| compound | space group | system | functional | remark | top zone-centre optical mode [cm-1] | experiment |
|---|---|---|---|---|---|---|
| tetragonal FrNa<sub>2</sub>AsSe<sub>4</sub> | I-42m, #121 | using the FrNa<sub>2</sub>AsS<sub>4</sub> cell parameters | PBEsol | without LO-TO splitting | 302 | - |
| orthorhombic Ga<sub>2</sub>SeTe<sub>2</sub> | Imm2, #44 | (001) biaxial strain, ε = +2% | PBEsol | without LO-TO splitting | 255 | - |
| rock-salt strontium oxide | Fm-3m, #225 | - | LDA | without LO-TO splitting | 220 | highest zone-centre phonon 224.2 cm⁻¹ (TO mode) |
| rhombohedral LiScSn<sub>2</sub>O<sub>6</sub> | R3, #146 | uniaxially strained by -2.4% along [0001] | PET-OMat-S (machine-learned potential) | without LO-TO splitting | 655 | - |
| Ti3TaIn2 | P4/mmm | at 10 GPa | PBEsol | without LO-TO splitting | 274 | - |
| orthorhombic Ti<sub>2</sub>HfC<sub>3</sub> | Immm, #71 | - | PBEsol | without LO-TO splitting | 680 | - |
| SnSi3 | R-3m | -3% biaxial strain in the (0001) plane | r2SCAN | without LO-TO splitting | 493 | - |
| rhombohedral calcium titanate (CaTiO<sub>3</sub>) | R-3, #148 | - | PBEsol | without LO-TO splitting | 692 | - |